Simulation summary

* rhombohedral MoS2, two-dimensional crystal, number of layers: 2: DFT-r2SCAN (remark: doubtful) ionization energy 5.60 eV [lab value: MoS2 (2H monolayer, P63/mmc): ionisation energy = 6.02 eV (monolayer, UPS)]
* CrZnTe2 (R-3m), (11-20) surface, 5.9 Å film: PET-OMat-S (machine-learned potential) (remark: not the ground state) γ_surf 0.49 J/m2